First-principles data

Compound; Symmetry; System; Functional; Remark; Result; measured
ordered GaTe0.5Se0.5; P3m1; nanosheet, 2 layers thick; r2SCAN; -; theoretical direct band gap 1.379 eV; GaTe0.5Se0.5 (alloy, monoclinic, C2/m): band gap 1.8 eV (nanostructure, photoluminescence)
arsenic trisulfide; C2/m; -; PBE+D3(BJ); -; highest Gamma-point phonon wavenumber of the calculated cell 340.2 cm^-1; -
In6P3Sb2As; Cm; (010) facet, d_slab = 19.5 Å; PW91; -; electron affinity χ 4.21 eV; -
lanthanum aluminate; Imma; Ce dopant on a La site (Ce_La), 12.5% Ce substitution; PBE; -; M_tot per cell 1 Bohr magnetons; -
SnZnS2; R3m; nanosheet, 4 layers thick; rev-vdW-DF2; doubtful: the gap is so narrow that the bands may be inverted; electron effective mass m* 0.55 m0; -
Nb4CN; P21/m; -; PBEsol; -; V/N 13.6 Å³/atom; -
C40 tantalum disilicide; P6422; -; SevenNet-l3i5 (machine-learned potential); -; V/N 14.7 Å³/atom; volume 14.47 Å³/atom (diffraction)
molybdenum sulfide selenide; P-3m1; nanosheet, 1 ML; PBE; doubtful; electron affinity χ 3.56 eV; -
Bi2FeAlO6; R3; -; LDA; not the ground state; max. atomic spin moment ms 4.087 Bohr magnetons; -
MoSiC2; P63mc; -; MACE-MPA-0 (machine-learned potential); -; compression modulus 167 GPa; -
inverse Heusler Mn2RuSi; -; neutral Si vacancy (V_Si), supercell size: 32 atoms; PBE; doubtful; "mean outward NN displacement Δr around the defect -0.022 Å; maximum atomic displacement in the host lattice 0.047 Å"; -
ordered W0.5Mo0.5N; P3m1; -; SevenNet-l3i5 (machine-learned potential); -; formation energy per atom -0.17 eV atom⁻¹; -
magnesium oxide; P42/mnm; -; MACE-MPA-0 (machine-learned potential); -; V/N 12.7 Å³/atom; MgO (Fm-3m): volume 9.34 Å³/atom (diffraction)
ordered Sn0.75Si0.25SSe; P1; -; PBEsol; -; V/N 27.8 Å³/atom; -
CuZnO2; -; slab model of the (110) surface, ~8 Å slab cut parallel to the {110} planes of the tetragonal parent structure; PBEsol; -; electron affinity χ 4.72 eV; -
B4N3As; Pmm2; Ge dopant on a B site (Ge_B) (next to 4 N), 12.5% Ge substitution; r2SCAN; -; "lattice constant a 2.946 Å; unit-cell parameter b 5.715 Å; cell parameter along the c axis 4.045 Å; mean distance between the dopant and its 4 nearest neighbours 1.995 Å; ΔV/V (per-atom volumes) 11.44 %"; -
ordered Sn0.1Ge0.1Si0.8; Cm; -; GFN1-xTB (tight binding); -; V/N 23.0 Å³/atom; -
alpha-magnesium; -; (0001) facet, d_slab = 15.4 Å; PBE; doubtful: it includes the strain energy of another functional's geometry; surface energy σ 0.51 J/m²; Mg (P63/mmc): mean surface energy 0.79 J/m²
ordered InP0.5Sb0.5; R3m; (11-20) facet, d_slab = 4.4 Å; r2SCAN; -; electron affinity χ 3.52 eV; -
HfNbO4; P21/c; (001) facet, d_slab = 8.0 Å; LDA; -; mean density of states in a window of roughly ±0.2 eV centred on EF 0.643 states/eV per atom; -
GeSb2Se2Te2; R3m; nanosheet, 1 ML; optB88-vdW; doubtful; ionisation energy 5.15 eV; -
ordered ZnS0.4Te0.6; R3m; (11-20) facet, d_slab = 8.2 Å; PBEsol; -; electron affinity χ 3.60 eV; -
In2AsBr3; P4/mmm; -; WC; -; mean density of states in a window of roughly ±0.4 eV centred on EF 0.489 states/eV per atom; -
FeCoNi2; P4mm; (110) facet, d_slab = 6.9 Å; PBEsol; -; net spin moment 1.43 μB/atom; -